At the GGA-PBE level, TiGe3O8 (Immm) (on the lattice of SiGe3O8) shows a calculated direct band gap of 2.022 eV.
In experiments on Zr2Al3C4 (P63/mmc), a = 3.34 Å (film, in-plane X-ray diffraction). In experiments on Zr2Al3C4 (P63mc), the density is 4.73 g/cm³ (ceramic). According to GGA-PBE, Zr2Al3C4 (P63/mmc) has a density of 4.752 g/cc, an average nearest-neighbour interatomic distance of 2.117 Å, a cell parameter a of 3.358 Å, a lattice parameter c of 22.29 Å and a mean distance between the zirconium site and the 6 closest atoms of 2.410 Å.
According to PBE+D3(BJ), MoReSe4 (P-6m2) has an average volume per atom of 19.3 Å³ per atom.
At the SevenNet-0 (machine-learned potential) level, GeSiN2O (P21) (-1.5% (100) biaxial strain) shows an average volume per atom of 12.9 Å³ per atom.
According to GW (G0W0 from PBE), cubic CsPbCl3 has a calculated E_gap of 3.19 eV.
At the GW (G0W0 from PBE) level, ScGa2AlO6 (R3) shows a calculated E_gap of 6.12 eV.
At the LDA (VWN) level, HgZn3S3Se (P3m1) shows a calculated E_gap of 0.69 eV.
At the PBE+D3(BJ) level, ordered AlSe0.5S0.5 (P63mc) shows an average volume per atom of 23.0 Å³ per atom.